Calculations on cubic Cu3Ru (Fm-3m) with hybrid DFT (HSE06) yield a maximum atom-resolved spin moment of 1.785 μ_B. Calculations on trigonal AlSbO4 (P3_221) with DFT-PBEsol yield a volume per atom of 15.3 Å^3/atom. In the lab, unstrained In2RuLi (Fm-3m) shows a volume of 16.69 Å³/atom (diffraction). With DFT-PBEsol, we obtain for cubic In2RuLi (Fm-3m) (biaxial ε_∥ = +1.5%, (110) plane) a volume per atom of 16.9 Å^3/atom. Calculations on tetragonal ZrHfSi2S8 (P422) with PET-MAD-S 1.6 (machine-learned potential) (remark: without LO-TO splitting) yield a highest phonon wavenumber at q = 0 (without LO–TO splitting) of 494 1/cm. Measurements on HfSiO4 (I41/amd) find a volume of 10.73 Å³/atom (diffraction). Calculations on orthorhombic HfSiO4 (Cmmm) with SCAN yield a volume per atom of 10.0 Å^3/atom. Calculations on δ-Al3Ni2 with DFT-PBE yield a volume per atom of 13.9 Å^3/atom. With DFT (r2SCAN), we obtain for c-ZrO2 a lowest optical-branch frequency at the BZ center (negative for an imaginary mode) of 244.4 1/cm. Calculations on HfZrCu2Si4 (P4mm) (+2% biaxial strain in the (001) plane) with DFT-PBE yield a strain along the (001) plane normal of -1.805 %. With DFT-PBE, we obtain for spinel AlCo2O4 a ρ_calc of 4.938 g/cm^3, an average distance from each atom to its closest neighbor of 1.872 Å, a lattice parameter a of 8.251 Å and an average nearest-neighbor distance at the 6-coordinate Co site of 2.056 Å. Calculations on a sheet of HfVS4 (+1% biaxial strain in its plane) with MS2 yield an E_vac − E_F of 6.16 eV. With r²SCAN+D3(BJ), we obtain for monoclinic Ta2ZrHfSe8 (P2/m) (biaxial ε_∥ = +4.5%, (001) plane) a largest Zr–ligand distance in the first coordination shell of 2.726 Å and a strain along the (001) plane normal of -2.132 %. Experiment gives NaSi (C2/c) a volume of 24.23 Å³/atom (293 K, diffraction). With PET-MAD-S 1.6 (machine-learned potential), we obtain for cubic NaSi (Pm-3m) a volume per atom of 20.4 Å^3/atom. With RPBE, we obtain for a two-dimensional structure of SnCuO2 (+2.4% in-plane biaxial strain) a calculated band gap E_g of 0.00 eV. Experiment gives unstrained Sn2Gd2O7 (Fd-3m) a band gap of 4.9 eV (experimental value quoted from Pei et al.). With DFT-PBE, we obtain for pyrochlore Sn2Gd2O7 (biaxial ε_∥ = -3%, (001) plane) a calculated band gap E_g of 2.73 eV. Calculations on a two-dimensional structure of BN with DFT-PBE yield a reciprocal of the direction-averaged inverse hole effective mass of 0.646 mₑ. With EAM (force field), we obtain for bcc Ag an elastic modulus C11 of 94.32 GPa, an elastic modulus C12 of 102.1 GPa and an elastic modulus C44 of 55.36 GPa. With DFT-PBEsol, we obtain for tetragonal ordered Hg0.5Zn0.5Al3 (P4/mmm) (biaxial ε_∥ = -1.2%, (110) plane) (remark: doubtful) an E_strain of 2.556 meV/atom. Measurements on unstrained SnS2 (phase not stated) find a band gap of 2.18 eV (bulk). With PBE0@PBE, we obtain for cubic SnS2 (Fd-3m) (-1.6% axial strain in the [111] direction) a calculated band gap E_g of 2.59 eV. Calculations on vacancy-ordered double perovskite SnRb2Br6 (Fm-3m) (under 4 GPa pressure) with optB86b-vdW yield a calculated band gap E_g of 0.72 eV. With DFT-PBEsol, we obtain for orthorhombic Zn2CdO3 (Imm2) (biaxial ε_∥ = -1.5%, (001) plane) (remark: without LO-TO splitting) a highest phonon wavenumber at q = 0 (without LO–TO splitting) of 534 1/cm. Calculations on tetragonal BiHfBaNaO6 (P4_2/mmc) with DFT (r2SCAN) yield an enthalpy of formation of -2.48 eV/atom. Calculations on rhombohedral HgAu3MnBe3 (R3) with DFT-PBEsol yield a lattice parameter a of 7.081 Å, a unit-cell edge length c of 7.729 Å, a ρ_calc of 12.96 g/cm^3 and an average distance from each atom to its closest neighbor of 2.437 Å. Calculations on monoclinic SnZrAs2I2 (P2/m) (biaxial ε_∥ = +1%, (100) plane) with DFT (LDA) yield a DOS within ~0.2 eV of E_F of 0.607 states/eV per atom. With PET-MAD-S 1.6 (machine-learned potential), we obtain for rhombohedral InYN2 (R-3m) a Voigt–Reuss–Hill shear modulus of 85.03 GPa, a Young's modulus (Voigt–Reuss–Hill average) of 221.3 GPa, an elastic modulus C11 of 336.2 GPa, an elastic modulus C12 of 121.9 GPa, an elastic modulus C13 of 106.4 GPa and an elastic modulus C33 of 330.6 GPa.